Computed values

DFT-r2SCAN predicts that orthorhombic AlRu5Ta2Ti2 (space group No. 38) (ε_[001] = -1%, uniaxial) has an average volume per atom of 15 Å^3/atom.
WC gives orthorhombic NbTaAsP (space group No. 44) ((001) plane strained biaxially by +2.4%) an average DOS within approximately ±0.2 eV of the Fermi level of 0.184 states/eV per atom.
DFT-PBEsol predicts that cubic Ca3PBi (space group No. 221) (remark: without LO-TO splitting) has a highest-frequency Γ mode without LO–TO splitting of 361 cm⁻¹.
DFT-PBEsol predicts that a 2D sheet of SnO2 (+1% in-plane uniaxial strain perpendicular to the shortest lattice vector) has a valence band maximum below the vacuum level of 8.4 eV.
DFT-PBE gives Li2O (space group Fm-3m) a calculated band-gap energy of 5.0 eV. Measurements on it find an optical gap of 6.6 eV (optical absorption).
MACE-MPA-0 (machine-learned potential) gives rhombohedral ZrSiS4 (space group No. 166) (remark: doubtful: it relaxed to a cell whose proportions differ from the given one's by over 8%) an average volume per atom of 18 Å^3/atom.
rSCAN gives Ga8N5P3 (space group P3m1) (remark: doubtful: it includes the strain energy of another functional's geometry) a formation energy of -0.4 eV per atom.
DFT-PBEsol gives trigonal Zn3HgS4 (space group No. 156) ([1-100], [11-20] shear strain component = +2.25%) a direction-averaged hole mass mh (harmonic mean) of 0.483 mₑ, a total energy per atom referenced to zero strain of 0.853 meV atom⁻¹ and a stress in shear of 0.588 GPa.
PBE+D3(BJ) predicts that trigonal Mo2S3Se (space group No. 156) has a Hill-averaged shear modulus GH of 44.86 GPa, a VRH Young's modulus of 108.2 GPa, an elastic stiffness constant C11 of 220.0 GPa, an elastic stiffness constant C12 of 51.18 GPa and an elastic stiffness constant C13 of 11.72 GPa.
r2SCAN+D4 gives rhombohedral CsS2O6 (space group No. 166) an elastic stiffness constant C13 of 92.00 GPa, an elastic stiffness constant C33 of 279.5 GPa, an elastic stiffness constant C44 of 82.52 GPa, a Poisson's ratio from the Hill-averaged bulk and shear moduli of 0.241, an aggregate compressional wave velocity VP of 7.494 km s⁻¹ and a vt (polycrystal) of 4.375 km s⁻¹.
DFT-HSE06 predicts that a 2D sheet of SnSiSSe3 (remark: doubtful) has an electron affinity (EA) of 5.4 eV.
MEAM (force field) gives rhombohedral Fe3Mn (space group No. 166) ((11-20) plane strained biaxially by -1%) an average volume per atom of 12 Å^3/atom.
DFT (LDA) gives rhombohedral Mn3VO8 (space group No. 166) (ε_[11-20] = +0.75%, uniaxial) an average DOS within approximately ±0.4 eV of the Fermi level of 0.360 states/eV per atom and a maximum local spin moment of 2.716 μB.
HSE06@PBE predicts that tetragonal MgGeSn4O6 (space group No. 99) (under 4.5 GPa) has a calculated band-gap energy of 0.5 eV.
DFT-PBEsol gives trigonal Al2GaB3N6 (space group No. 156) ([11-20], [1-100] shear strain component = +1.5%) (remark: without LO-TO splitting) a highest-frequency Γ mode without LO–TO splitting of 1206 cm⁻¹.
DFT-r2SCAN predicts that Ni2MnHg (space group Fm-3m) has an average DOS within approximately ±0.2 eV of the Fermi level of 0.366 states/eV per atom, a mean Fermi velocity ⟨vF⟩ of 6.248 10⁵ m/s, a degree of spin polarisation around EF of -8.42 % and a maximum local spin moment of 3.959 μB.
DFT-PBEsol gives orthorhombic Ni2GeSi (space group No. 26) ((001)-plane biaxial strain: +2.4%, cell clamped out of plane) a calculated band-gap energy of 0.0 eV.
DFT-r2SCAN predicts that orthorhombic In3P2As (space group No. 31) has a direction-averaged hole mass mh (harmonic mean) of 0.128 mₑ and an energy difference ΔE with respect to the Pmm2 ordered configuration of -0.619 meV atom⁻¹.
GFN1-xTB (tight binding) predicts that CuAu-I GaAlAs2 has a lowest optical phonon frequency at Γ (imaginary shown as negative) of 57.29 cm⁻¹.
rigid-ion Morse (force field) predicts that BaFe2TiO6 (space group P4/mmm) has an average volume per atom of 12 Å^3/atom.
DFT-PBE gives monoclinic RuTiW2O8 (space group No. 6) a formation energy of -2.0 eV per atom.
PBE0@PBE gives orthorhombic Na4AgCl5 (space group No. 71) ((001) plane strained biaxially by -4.5%) a calculated minimum direct energy gap of 5.632 eV.
DFT-r2SCAN predicts that CsCl-type LaHg (space group Pm-3m) (-1.5% biaxial strain in the (001) plane) has an average volume per atom of 29 Å^3/atom. In experiments on unstrained LaHg (Pm-3m), the volume is 28.25 Å³/atom (diffraction).
Stillinger-Weber (force field) gives HgZnSSe (space group P3m1) (-1.5% biaxial strain in the (0001) plane) a total energy per atom referenced to zero strain of 3.678 meV atom⁻¹ and a mean in-plane stress σ∥ (positive = tensile) of -1.631 GPa.
DFT-PBE predicts that ThCr2Si2-type Co2LaP2 ((110)-plane biaxial strain: +3%, cell clamped out of plane) has a calculated band-gap energy of 0.0 eV. Experimentally, unstrained Co2LaP2 (I4/mmm) has a band gap of 0 eV (a metal, no gap).
LDA (VWN) gives Ni3S2 (space group R32) (+3% biaxial strain in the (0001) plane) an average DOS within approximately ±0.2 eV of the Fermi level of 0.440 states/eV per atom.
PET-OMat-S+D3(BJ) (machine-learned potential) predicts that tetragonal SnGeSe4 (space group No. 82) (remark: doubtful: it relaxed to a cell whose proportions differ from the given one's by over 8%) has an average volume per atom of 28 Å^3/atom.
PBE0 predicts that monoclinic TiGeSiO6 (space group No. 3) (ε_[001] = -3.6%, uniaxial) has a calculated minimum direct energy gap of 6.802 eV.
DFT-PBEsol gives Mg2ZnO3 (space group C2/m) (-1% biaxial strain in the (001) plane) a d_max from Zn to its first coordination shell of 2.152 angstrom and an ε⊥ (normal to the (001) plane) of 0.745 %.
DFT-PBE gives hexagonal InAg4Ge (space group No. 187) a formation energy of 0.1 eV per atom.
PET-OMAD-S (machine-learned potential) predicts that tetragonal SnPbBa2O6 (space group No. 123) ((001) plane strained biaxially by +3%) has a total energy per atom referenced to zero strain of 20.89 meV atom⁻¹ and a mean in-plane stress σ∥ (positive = tensile) of 6.987 GPa.
DFT-PBEsol gives trigonal InAgPCl (space group No. 156) ((10-10) plane strained biaxially by +4.5%) a total energy per atom referenced to zero strain of 22.91 meV atom⁻¹ and a mean in-plane stress σ∥ (positive = tensile) of 3.070 GPa.